Computed values

According to anisotropic Eliashberg theory in r²SCAN, InLi7 (Fm-3m) has a r2SCAN superconducting critical temperature from the anisotropic Eliashberg equations of 1.4 K.

According to anisotropic Eliashberg theory in r²SCAN, LaScS2 (R-3m) has a r2SCAN superconducting critical temperature from the anisotropic Eliashberg equations of 0.5 K.

According to anisotropic Eliashberg theory in r²SCAN, CaBeSi (P-6m2) has a r2SCAN superconducting critical temperature from the anisotropic Eliashberg equations of 1.5 K.

According to anisotropic Eliashberg theory in r²SCAN, Zr5NiSb3 (P63/mcm) has a r2SCAN superconducting critical temperature from the anisotropic Eliashberg equations of 0.9 K.

According to anisotropic Eliashberg theory in r²SCAN, Al2PtSr (Cmcm) has a r2SCAN superconducting critical temperature from the anisotropic Eliashberg equations of 0.2 K.

According to anisotropic Eliashberg theory in r²SCAN, Ir2BaH7 (Cmmm) has a r2SCAN superconducting critical temperature from the anisotropic Eliashberg equations of 4.6 K.

At the anisotropic Eliashberg theory in r²SCAN level, ZnPtGe (R-3m) shows a r2SCAN superconducting critical temperature from the anisotropic Eliashberg equations of 0.8 K.

At the anisotropic Eliashberg theory in r²SCAN level, Os3TcZr4 (Im-3m) shows a r2SCAN superconducting critical temperature from the anisotropic Eliashberg equations of 0.0 K.

At the anisotropic Eliashberg theory in r²SCAN level, PdRh3Sr2 (R-3m) shows a r2SCAN superconducting critical temperature from the anisotropic Eliashberg equations of 3.1 K.

According to anisotropic Eliashberg theory in r²SCAN, Pb4CuNi3Zr4 (P-43m) has a r2SCAN superconducting critical temperature from the anisotropic Eliashberg equations of 0.0 K.

According to anisotropic Eliashberg theory in r²SCAN, AlSc3O (Pm-3m) has a r2SCAN superconducting critical temperature from the anisotropic Eliashberg equations of 0.8 K.

At the anisotropic Eliashberg theory in r²SCAN level, RhLi2H3 (Immm) shows a r2SCAN superconducting critical temperature from the anisotropic Eliashberg equations of 1.0 K.

At the anisotropic Eliashberg theory in r²SCAN level, La3AlO (Pm-3m) shows a r2SCAN superconducting critical temperature from the anisotropic Eliashberg equations of 0.0 K.

At the anisotropic Eliashberg theory in r²SCAN level, Mo2ScB6 (R-3m) shows a r2SCAN superconducting critical temperature from the anisotropic Eliashberg equations of 7.5 K.

At the anisotropic Eliashberg theory in r²SCAN level, Al8CdAg (R3m) shows a r2SCAN superconducting critical temperature from the anisotropic Eliashberg equations of 0.3 K.

At the anisotropic Eliashberg theory in r²SCAN level, Sn4As3 (R-3m) shows a r2SCAN superconducting critical temperature from the anisotropic Eliashberg equations of 1.0 K. As measured, it has a superconducting temperature of 1.14 K (in a structure assigned to a non-centrosymmetric group, by heat capacity, on a single crystal).